Task: estimate the CAM-B3LYP result for Al$_{4}$InAsPSb$_{3}$ (space group No. 8).
Answer: computed energy band gap 4.5 eV

Experimentally, bulk TlInTe2 (I4/mcm) has a band gap of 0.86 eV (indirect).
Q: What does HSE06 hybrid DFT give for the (101) surface of TlSe-type TlInTe2 (space group I4/mcm) (8.1 Å film)?
A: The computed energy band gap is 1.4 eV.

Q: What does HISS give for the (100) surface of Na2MgSnSe4 (space group I-4) (10.3 Å film)?
A: The computed energy band gap is 3.0 eV.

Task: estimate the BEEF-vdW result for the (11-20) surface of SrCaSi4 (space group P-3m1) (3.9 Å film) (remark: doubtful: the gap is so narrow that the bands may be crossed or inverted).
Answer: computed energy band gap 0.1 eV

Task: estimate the r2SCAN+rVV10 result for GaCoZr$_{4}$ (space group No. 124).
Answer: computed energy band gap 0.0 eV

Q: What does HSE06 hybrid DFT give for MnZrBa$_{2}$O$_{6}$ (space group No. 225) (remark: not the ground state)?
A: The computed energy band gap is 3.1 eV.

Task: estimate the HSE12s result for the (100) surface of Ba4PI5 (space group C2/m) (10.1 Å film).
Answer: computed energy band gap 2.5 eV

Task: estimate the r2SCAN meta-GGA result for Pb2CdTe3 (space group P-3m1).
Answer: computed energy band gap 0.3 eV

Task: estimate the DFT (PBEsol) result for the (110) surface of GaPtGe (space group No. 216) (slab thickness = 6.3 Å).
Answer: computed energy band gap 0.0 eV

Q: What does HSE06 hybrid DFT give for the (010) surface of Ba2In2Bi2P (space group C2/m) (6.5 Å film)?
A: The computed energy band gap is 0.0 eV.

Task: estimate the evGW@r2SCAN result for CsGaO2 (space group C2/m).
Answer: computed energy band gap 4.2 eV

Q: What does HSE06 hybrid DFT give for the (001) surface of Ag$_{3}$Pt$_{2}$ (space group No. 139) (slab thickness = 10.3 Å)?
A: The computed energy band gap is 0.0 eV.

Experiment gives bulk Ta2Ge (phase not stated) a band gap of 0 eV (a metal, no gap).
Q: What does HSEsol give for the (100) surface of Ta$_{2}$Ge (space group No. 62) (slab thickness = 10.2 Å)?
A: The computed energy band gap is 0.0 eV.

Task: estimate the HSE06 hybrid DFT result for MgHfZn2 (space group Fm-3m).
Answer: computed energy band gap 0.0 eV

Q: What does HSE12+SOC give for the (110) surface of ZnIr$_{2}$Zr (space group No. 225) (slab thickness = 8.9 Å)?
A: The computed energy band gap is 0.0 eV.

Task: estimate the HSE12s result for the (100) surface of Cu$_{5}$Pd$_{7}$ (space group No. 12) (slab thickness = 10.8 Å).
Answer: computed energy band gap 0.0 eV

Task: estimate the r2SCAN-L result for PtPdRh$_{2}$O$_{4}$ (space group No. 10).
Answer: computed energy band gap 0.0 eV

When Si3N4 (Fd-3m) is measured, the band gap is 4.8 eV (cubic spinel, powder, soft X-ray absorption and emission spectroscopy).
Task: estimate the DD-RSH-CAM result for cubic Si$_{3}$N$_{4}$.
Answer: computed energy band gap 5.6 eV

Q: What does TASK give for Bi$_{3}$Zn$_{2}$Mg$_{2}$K (space group No. 166)?
A: The computed energy band gap is 0.4 eV.

Q: What does r2SCAN0 give for Bi$_{3}$Sr$_{3}$BaLiO$_{12}$ (space group No. 166)?
A: The computed energy band gap is 3.1 eV.

Q: What does HSE03 give for the (001) surface of ScCa$_{2}$O$_{3}$ (space group No. 71) (slab thickness = 19.7 Å)?
A: The computed energy band gap is 0.0 eV.

Q: What does HSE06 hybrid DFT give for Pd$_{4}$NiIr$_{4}$ (space group No. 44)?
A: The computed energy band gap is 0.0 eV.

Task: estimate the GW (G₀W₀@r2SCAN) result for Zn$_{3}$Cd$_{2}$MgS$_{6}$ (space group No. 157).
Answer: computed energy band gap 3.3 eV

Q: What does HSE06 hybrid DFT give for Ir$_{2}$IBr$_{5}$ (space group No. 1)?
A: The computed energy band gap is 2.6 eV.